{"formula": "tetragonal ordered Rb0.6Na0.4Br", "sg": "I4/mmm, tetragonal", "case": "(001) biaxial strain, ε = +4.5%", "xc": "PET-MAD-S 1.6+D3(BJ) (machine-learned potential)", "elastic strain energy [meV/atom]": 16.01, "direction-averaged in-plane stress σ_ip (positive for tension) [GPa]": 1.422}
{"formula": "monoclinic TaW7", "sg": "C2/m, monoclinic", "xc": "r²SCAN", "remark": "doubtful: the k-mesh, or the interpolation on it, may be too coarse", "c lattice constant [angstrom]": 5.500}
{"formula": "tetragonal O6SnSr2Ti", "sg": "P4/mmm, tetragonal", "xc": "GGA-PBE", "computed E_g [eV]": 1.82}
{"formula": "GeSiC2", "sg": "P-6m2", "case": "+1.5% biaxial strain in the (0001) plane, other dimensions held", "xc": "PBE0@PBE", "computed direct gap E_g,dir [eV]": 2.834}
{"formula": "hexagonal Cr4GeO7", "sg": "P63, hexagonal", "xc": "PBE+U", "net spin moment [Bohr magnetons per atom]": 0.00}
{"formula": "orthorhombic Cd2MnO8V2", "sg": "Cmce, orthorhombic", "xc": "PBE+U", "net spin moment [Bohr magnetons per atom]": 0.39}
{"formula": "I2Mn", "case": "atomically thin sheet", "xc": "HSE", "computed E_g [eV]": 3.36}
{"formula": "AgCuCl2", "sg": "P3m1", "case": "+1.2% biaxial strain in the (0001) plane", "xc": "PET-OMat-S (machine-learned potential)", "elastic strain energy [meV/atom]": 0.755, "direction-averaged in-plane stress σ_ip (positive for tension) [GPa]": 0.371}
{"formula": "tetragonal GeLaO8SiTa", "sg": "I-4m2, tetragonal", "case": "(100) biaxial strain, ε = -0.75%", "xc": "GGA-PBEsol", "elastic strain energy [meV/atom]": 2.146, "direction-averaged in-plane stress σ_ip (positive for tension) [GPa]": -3.523}
{"formula": "cubic Sb", "sg": "Pm-3m, cubic", "case": "under an applied pressure of 6 GPa", "experimental value": "Sb (Pm-3m) at ambient pressure: volume 31.55 Å³/atom (diffraction)", "xc": "LDA", "mean atomic volume [A^3/atom]": 26.1}
{"formula": "PbSrTi2O6", "sg": "Fm-3m", "xc": "SevenNet-0 (machine-learned potential)", "mean atomic volume [A^3/atom]": 12.4}
{"formula": "hexagonal BaS3Ta", "sg": "P63/mmc, hexagonal", "xc": "r²SCAN", "stiffness matrix element C33 [GPa]": 165.1, "stiffness matrix element C44 [GPa]": 0.71, "Voigt-Reuss-Hill Poisson ratio ν_VRH": 0.395}
{"formula": "monoclinic ordered Sn0.5Si0.5O2", "sg": "P21, monoclinic", "case": "under an applied pressure of 1.5 GPa", "xc": "rigid-ion Morse (force field)", "remark": "doubtful: it relaxed to a cell whose proportions differ from the given one's by over 8%", "mean atomic volume [A^3/atom]": 13.8}
{"formula": "tetragonal BaO2RuSe", "sg": "P4/mmm, tetragonal", "case": "under an applied pressure of 15 GPa", "xc": "GGA-PBE", "N(E) within ~0.2 eV of E_F [states/eV per atom]": 0.749, "spin polarization around the Fermi energy [%]": 2.49}
{"formula": "Ti3P-type SiTa3", "experimental value": "formation enthalpy -37 kcal/mol (298 K)", "xc": "BLYP", "remark": "doubtful: it includes the strain energy of another functional's geometry", "ΔH_f [eV atom⁻¹]": -0.27}
{"formula": "Ba2LaTaO6", "sg": "P4/mmm", "xc": "GGA-PBE", "volumetric mass density [g/cm3]": 6.739, "average nearest-neighbor distance [angstrom]": 2.287, "lattice parameter a [angstrom]": 4.388, "c lattice constant [angstrom]": 8.835, "⟨d_NN⟩ (La site, 6-fold coordination) [angstrom]": 2.296}
{"formula": "C11b NbSi2", "sg": "I4/mmm", "xc": "GGA-PBE", "lowest zone-centre optic mode frequency (negative when imaginary) [cm^-1]": 254.8}
{"formula": "ScGaN2", "sg": "P3m1", "case": "+4.5% biaxial strain in the (11-20) plane", "xc": "WC", "remark": "doubtful", "harmonic mean of the directional hole effective masses [m₀]": 0.870}
{"formula": "tetragonal Co2Pd", "sg": "I4/mmm, tetragonal", "xc": "GGA-PBE", "volumetric mass density [g/cm3]": 9.953, "average nearest-neighbor distance [angstrom]": 2.494, "lattice parameter a [angstrom]": 2.644, "c lattice constant [angstrom]": 10.70, "⟨d_NN⟩ (Co site, 14-fold coordination) [angstrom]": 2.723}
{"formula": "PbFCl", "sg": "F-43m", "experimental value": "PbFCl (P4/nmm): volume 20.32 Å³/atom (diffraction)", "xc": "PET-OMat-S (machine-learned potential)", "mean atomic volume [A^3/atom]": 24.1}
{"formula": "Na2Te", "sg": "P63/mmc", "xc": "GGA-PBE", "bulk modulus [GPa]": 20}
{"formula": "Mg2SiO4", "sg": "Fd-3m", "experimental value": "Mg2SiO4 (forsterite, Pnma): band gap 7.8 eV", "xc": "HSE06@PBE", "computed E_g [eV]": 6.93}
{"formula": "tetragonal AlNbO4", "sg": "P-4m2, tetragonal", "case": "under an applied pressure of 20 GPa", "xc": "GLLB-SC", "harmonic mean of the directional hole effective masses [m₀]": 1.382}
{"formula": "trigonal AlBNP", "sg": "P3m1, trigonal", "case": "(0001) biaxial strain, ε = -2%", "xc": "GGA-PBE", "lowest zone-centre optic mode frequency (negative when imaginary) [cm^-1]": 186.0}